Calculated properties

Formula & Symmetry & Case & Functional & Remark & Result & experimental value \\
\hline
BaAgBi & P63/mmc & - & r²SCAN & - & volume 33.5 Å^3/atom & volume = 32.39 Å³/atom (diffraction) \\
ordered Hf$_{0.5}$Ti$_{0.5}$PdCdZn & #25 & 2 + 2 superlattice & PET-MAD-S 1.6 (machine-learned potential) & doubtful: it relaxed to a cell whose proportions differ from the given one's by over 8% & formation energy -0.25 eV/atom & - \\
CoCuAs$_{4}$ & #2 & - & WC & - & density of states within about 0.4 eV of the Fermi energy 0.343 states/eV per atom & - \\
InBN2 & P3m1 & - & vdW-DF-cx & - & hole effective mass m$_{h}$* harmonically averaged over directions 0.366 m_e & - \\
cubic lanthanum aluminate & #221 & - & r²SCAN & - & cell parameter a 3.784 Å; density ρ 6.556 g/cm³; ⟨d$_{NN}$⟩ 2.049 Å; average nearest-neighbor distance around La (CN = 12) 2.676 Å & a = 3.78 Å (perovskite); LaAlO3 (perovskite, R-3c): density = 6.532 g/cm³ (from unit-cell volume) \\
ordered Al$_{0.5}$Ga$_{0.5}$P & #115 & 1 + 1 superlattice & MACE-MPA-0+D3(BJ) (machine-learned potential) & - & K$_{0}$ 93 GPa & - \\
Co$_{2}$PdPtNi$_{2}$ & #156 & 1 + 1 superlattice & PW91 & doubtful: it includes the strain energy of another functional's geometry & formation energy 0.07 eV/atom & - \\
NaAsSe$_{2}$ & #8 & - & MS2 & - & hole effective mass m$_{h}$* harmonically averaged over directions 0.161 m_e & - \\
InSbSe$_{2}$Te & - & two-dimensional (2D) nanosheet & PBE+D3(BJ) & doubtful & EA 4.98 eV & - \\
NbSSe & - & two-dimensional (2D) nanosheet, two layers, parallel, Se over S & r²SCAN & doubtful & electron work function 6.00 eV & - \\
SSb$_2$SeTe & - & two-dimensional (2D) nanosheet, bilayer, parallel stacking, Te over S & HSE03 & doubtful: the step to a band edge, which was taken from another method's bands, may not hold here & EA 5.64 eV & - \\
BeBrCl & #46 & 1 + 1 superlattice & PBE+D3(BJ) & - & volume 24.4 Å^3/atom & - \\
platinum (Pt) & - & - & PBEsol & - & volume 15.0 Å^3/atom & volume = 15.09 Å³/atom (diffraction) \\
WReSe4 & P-6m2 & - & r2SCAN+rVV10 & - & calculated E$_{gap}$ 0.00 eV & - \\
TaTiNb$_{2}$C$_{2}$ & #156 & 1 + 1 superlattice & PBEsol & - & density of states within about 0.4 eV of the Fermi energy 0.605 states/eV per atom & - \\
SrCaScReO$_{6}$ & #216 & 1 + 1 superlattice & AM05 & - & density of states within about 0.4 eV of the Fermi energy 0.396 states/eV per atom & - \\
platinum disulfide (PtS$_{2}$) & - & two-dimensional (2D) nanosheet, two layers, turned 180°, S over S & PBE+D3(BJ) & - & calculated E$_{gap}$ 1.38 eV & - \\
CoNi$_{3}$Si$_{8}$ & #12 & - & PBEsol & - & density of states within about 0.4 eV of the Fermi energy 0.185 states/eV per atom & - \\
Ga$_{4}$PAsBiSb & #8 & 1 + 1 superlattice & r²SCAN & - & density ρ 5.762 g/cm³; ⟨d$_{NN}$⟩ 2.475 Å; cell parameter a 13.89 Å; lattice parameter b 4.169 Å; c-axis lattice parameter 7.231 Å; cell angle beta (conventional cell) 99.97 deg & - \\
LaYNi$_{2}$C$_{4}$ & #25 & 2 + 2 superlattice & PBE & - & average nearest-neighbor distance around Y (CN = 14) 2.850 Å & - \\
bismuth sulfide (Bi$_{2}$S$_{3}$) & - & two-dimensional (2D) nanosheet, two layers, parallel, S over a deeper S & PBEsol+D3(BJ) & - & adhesion energy between the two layers 0.655 J/m^2 & - \\
NaAgAu2O2 & Cmme & 1 + 1 superlattice & AM05 & - & volume 18.0 Å^3/atom & - \\
NaAgTe & #129 & - & MS2 & - & calculated E$_{gap}$ 0.73 eV & - \\
PbSnSTe & #160 & - & LDA & doubtful: it includes the strain energy of another functional's geometry & formation energy -0.39 eV/atom & - \\
MnNi$_{6}$Co & #38 & - & MEAM (force field) & - & Debye temperature derived from elastic moduli 459.0 K & - \\
PtSSe & - & two-dimensional (2D) nanosheet, two layers, parallel, Se over Se & HSE06 & - & calculated direct gap E$_{g}$,dir 1.461 eV & - \\
HfSnCl$_{8}$ & #2 & 2 + 2 superlattice & PET-OMAD-S+D3(BJ) (machine-learned potential) & - & arithmetic mean of the Voigt and Reuss shear moduli 7.98 GPa; Young's modulus (Voigt–Reuss–Hill average) 20.02 GPa; ν$_{VRH}$ 0.254 & - \\
In2Al2SSe3 & P3m1 & - & PET-OMat-S+D3(BJ) (machine-learned potential) & - & arithmetic mean of the Voigt and Reuss shear moduli 17.53 GPa; Young's modulus (Voigt–Reuss–Hill average) 44.64 GPa; C11 80.68 GPa; C12 25.80 GPa; C13 14.16 GPa; C33 43.20 GPa & - \\
niobium disulfide (NbS$_{2}$) & - & two-dimensional (2D) nanosheet, two layers, turned 180°, S over S & SCAN & - & electron work function 5.46 eV & - \\
tungsten disulfide (WS$_{2}$) & - & two-dimensional (2D) nanosheet, two layers, parallel, S over W & SCAN & doubtful & VBM depth below vacuum 5.58 eV & - \\
TaMoW$_{6}$ & #166 & 1 + 1 superlattice & WC & - & density of states within about 0.4 eV of the Fermi energy 0.445 states/eV per atom & - \\
ordered In$_{0.5}$Ga$_{0.5}$S$_{0.5}$Se$_{0.5}$ & - & two-dimensional (2D) nanosheet, two layers, parallel, Se over S & PBEsol+D3 & - & adhesion energy between the two layers 0.189 J/m^2 & - \\